orthorhombic B$_2$NP [Pmn2$_1$], 6 GPa by DFT-LDA -> calculated E$_{gap}$ 0.30 eV
Ta4AuC2As [P-6m2] by PET-OMat-S (machine-learned potential) -> single-crystal elastic constant C44 108.8 GPa, isotropic Poisson ratio (VRH) 0.295, v$_L$ (polycrystal) 4.831 km s⁻¹, polycrystalline transverse sound velocity 2.604 km s⁻¹, Debye temperature from elastic constants 353.4 K
triclinic Zn$_4$CdS$_3$Te$_2$ [P1] by HSE06 hybrid DFT (remark: doubtful: it includes the strain energy of another functional's geometry) -> alloy formation enthalpy from the C2 parent compounds Zn$_5$S$_3$Te$_2$ and Cd$_5$S$_3$Te$_2$ 7.222 meV per atom
BeCN2 [I-4m2] by TPSS -> calculated minimum vertical band gap 4.301 eV
trigonal Cu$_3$Y$_3$SeS$_5$ [P31m] by SOGGA -> electron band mass 0.13 mₑ
cubic PdGe [P2$_1$3] by DFT (PBEsol) -> theoretical density 9.655 g cm⁻³, ⟨d$_{NN}$⟩ 2.628 Å, unit cell dimension a 4.976 Å, Pd-site bond length averaged over the 13 nearest neighbours 2.853 Å
In2TeS4 [C2/m] by rVV10 -> electron band mass 0.31 mₑ
hexagonal BaCdOSe [P6$_3$mc], (0001) biaxial strain, ε = -0.75% by r²SCAN+D4 -> softest optical mode frequency at q = 0 (negative if unstable) 43.38 1/cm, ε$_∞$ (isotropic average) 4.937, orientationally averaged refractive index in the long-wavelength limit 2.222, optical birefringence (extraordinary minus ordinary) -0.209
NaLi2BiI6 [R3] by r2SCAN meta-GGA -> V/N 36.1 A^3/atom
monoclinic V$_4$I$_5$Br$_3$ [Cm] by PBEsol+SOC (remark: not the ground state) -> largest on-site spin moment 2.648 μB, maximum magnitude of the site-projected orbital moment 0.016 μB
trigonal Ta$_2$Si$_3$C$_5$ [P3m1] by rSCAN -> density of states N(E) averaged over approximately E$_F$ ± 0.2 eV 0.281 states/eV per atom
triclinic Ca$_2$MgAl$_2$Se$_6$ [P1] by optPBE-vdW -> V/N 30.3 A^3/atom
trigonal B$_2$Al$_4$P$_5$As [P3m1] by N12 (remark: without LO-TO splitting) -> ω$_{max}$(Γ) 707 1/cm
Pt3Ga [Fmmm] by r2SCAN meta-GGA -> V/N 15.1 A^3/atom [experiment: Pt3Ga (P4/mbm): volume = 14.76 Å³/atom (diffraction)]
cubic TiOsTl$_2$ [F$\bar{4}$3m] by LAK -> formation enthalpy 0.86 eV atom⁻¹
RbCa2O6At [R-3] by HSE06 hybrid DFT -> V/N 16.7 A^3/atom